First-principles data

When Cd4STe3 (I-42m) is calculated with DFT (PBEsol), the mean atomic volume is 31.5 Å³ per atom. When CsNaPdH2 (I4mm) is calculated with DFT-LDA, the mean atomic volume is 20.1 Å³ per atom. We ran Stillinger-Weber (force field) on ZnHgSe2 (P3m1) and found that its mean atomic volume is 25.3 Å³ per atom. We ran optPBE-vdW on CaHfSe3 (P-1) and found that its mean atomic volume is 27.4 Å³ per atom. When ZnB2O4 (Cccm) is calculated with B3LYP, the mean atomic volume is 8.5 Å³ per atom. We ran DFT (PBEsol) on AlPSSe3 (P1) and found that its mean atomic volume is 24.6 Å³ per atom. When ordered Sn0.5Ge0.5N (I-42d) is calculated with r2SCAN meta-GGA, the mean atomic volume is 14.4 Å³ per atom. When CsNa2LaBr6 (R3) is calculated with DFT (PBEsol), the mean atomic volume is 35.3 Å³ per atom. When TiTaB2 (Amm2) is calculated with OFR2, the mean atomic volume is 10.8 Å³ per atom. We ran TM on Mo2Si (P-31m) and found that its mean atomic volume is 17.4 Å³ per atom. When BeZnCd4Te6 (Cm) is calculated with MS0, the mean atomic volume is 31.2 Å³ per atom. When KAuC2 (P42/mmc) ((001)-plane biaxial strain: +2.4%) is calculated with PET-OMat-S (machine-learned potential), the mean atomic volume is 27.3 Å³ per atom. We ran DFT-LDA on MgRuPdIn (F-43m) (-2.4% biaxial strain in the (111) plane) and found that its mean atomic volume is 14.8 Å³ per atom. When RuPt2RhAl2 (P-4m2) is calculated with r2SCAN+SOC, the mean atomic volume is 16.8 Å³ per atom. When Hf2Mo (P-3m1) is calculated with BEEF-vdW, the mean atomic volume is 19.7 Å³ per atom. We ran MACE-MPA-0 (machine-learned potential) on MoCrN (P4/nmm) and found that its mean atomic volume is 10.8 Å³ per atom. We ran PET-OMat-S (machine-learned potential) on MgMoN2 (P63/mmc) (+2.4% biaxial strain in the (11-20) plane) and found that its mean atomic volume is 10.2 Å³ per atom. In the lab, unstrained MgMoN2 (P63/mmc) shows a volume of 9.68 Å³/atom (298 K, diffraction). When ordered Cd0.25Zn0.75S (Amm2) is calculated with PET-MAD-S 1.6 (machine-learned potential), the mean atomic volume is 21.0 Å³ per atom. When orthorhombic tridymite (SiO2) (C2221) ((001)-plane biaxial strain: -1%) is calculated with HSE06 hybrid DFT, the mean atomic volume is 15.2 Å³ per atom. As measured, unstrained SiO2 (C2221) has a volume of 15.08 Å³/atom (diffraction). We ran r2SCAN meta-GGA on CsIrTe2 (R-3m) (uniaxial strain ε = +2.25% along [0001]) and found that its mean atomic volume is 31.4 Å³ per atom. We ran DFT (PBEsol) on ScRhCu4 (F-43m) and found that its mean atomic volume is 13.0 Å³ per atom. We ran DFT (PBEsol) on Sc3In2Al2N7 (R-3m) and found that its mean atomic volume is 10.7 Å³ per atom. When HgZnCdSe3 (Cc) is calculated with DFT (PBEsol), the mean atomic volume is 26.2 Å³ per atom. When Ag2HgGeS3Te (Cm) (+1.5% biaxial strain in the (001) plane) is calculated with optPBE-vdW, the mean atomic volume is 26.3 Å³ per atom. When CaRhO6I (P312) is calculated with r2SCAN meta-GGA, the mean atomic volume is 12.9 Å³ per atom. When Ta2Nb4Mo3W3 (I4/mmm) is calculated with r2SCAN meta-GGA, the mean atomic volume is 16.7 Å³ per atom. When ZnAl6SnN8 (P-42m) is calculated with r2SCAN meta-GGA, the mean atomic volume is 11.1 Å³ per atom. When ordered In0.4Ga0.6P0.6As0.4 (R3m) ((11-20)-plane biaxial strain: +1%) is calculated with DFT (PBEsol), the mean atomic volume is 23.5 Å³ per atom. When Mg3ZrPt4 (Im-3m) is calculated with PET-OMat-S (machine-learned potential), the mean atomic volume is 16.9 Å³ per atom. We ran r2SCAN+D3(BJ)-ATM on ordered BaAl1.5In0.5Se2Te2 (Pm) and found that its mean atomic volume is 33.0 Å³ per atom. We ran MACE-MPA-0 (machine-learned potential) on Au2Ag3 (C2/m) and found that its mean atomic volume is 18.0 Å³ per atom. When MnFe2Co3 (P4/mmm) ((110)-plane biaxial strain: -1.2%) is calculated with MEAM (force field), the mean atomic volume is 11.4 Å³ per atom.